DFT results

trigonal InBNP [P3m1], (112̄0) surface plane, 6.8 Å thick | PW91 | E_vac − E_CBM: 4.3 eV
hexagonal SnGe [P6̄m2], (0001) surface plane, 7.2 Å film with H-terminated surfaces | DFT-LDA | E_vac − E_CBM: 4.2 eV
monoclinic Ga₄AlAs₅ [Cm], (112̄0) surface plane, 4.0 Å thick | DFT-LDA | E_vac − E_CBM: 3.7 eV
zinc-blende GaP [F4̄3m], (110) surface plane, 11.5 Å thick | HSE06@PBE | E_vac − E_CBM: 4.0 eV; vs lab value: electron affinity = 3.74 eV ((110) face, photoemission ionisation energy less the band gap)
trigonal BaCd₂Sb₂ [P3̄m1], (101̄1) surface plane, 11.0 Å thick | DFT (PBEsol) | E_vac − E_CBM: 3.3 eV
SnPtSe4 [C2/m], sheet, 2 layers | vdW-DF-cx | E_vac − E_CBM: 4.9 eV
monoclinic Mg₄Se₃Te [Cm], (010) surface plane, 10.8 Å thick | DFT-LDA | E_vac − E_CBM: 3.6 eV
orthorhombic CaI₂ [Pnnm], (001) surface plane, 4.5 Å thick | HSE06@PBE | E_vac − E_CBM: 2.2 eV
hexagonal Na₃Sb, (0001) surface plane, 19.1 Å thick | DFT (PBEsol) | E_vac − E_CBM: 2.3 eV; vs lab value: Na3Sb (hexagonal, P63/mmc): electron affinity = 2.5 eV (n-type photocathode)
GaAlNP [P3m1], (11-20) surface, 7.0 Å film | LAK | E_vac − E_CBM: 3.9 eV
rhombohedral PbSnSTe [R3m], (112̄0) surface plane, 4.4 Å thick | HSE06 hybrid DFT | E_vac − E_CBM: 3.3 eV
γ-GaSe [R3m], sheet, 3-layer | r2SCAN+D4 | E_vac − E_CBM: 3.7 eV; vs lab value: GaSe (phase not stated): electron affinity = 3.35 eV
tetragonal Li₃PSe₄ [I4̄2m], (100) surface plane, 11.9 Å thick | DFT (PBE) | E_vac − E_CBM: 3.9 eV
trigonal GaAlP₂ [P3m1], (112̄0) surface plane, 5.8 Å thick | HSE06@PBE | E_vac − E_CBM: 4.3 eV
monoclinic Sc₅InN₆ [C2/m], (100) surface plane, 6.8 Å thick | rSCAN | E_vac − E_CBM: 2.8 eV
4H-Ge [P63/mmc], (0001) surface, 13.4 Å film, hydrogen-capped | LAK | E_vac − E_CBM: 3.8 eV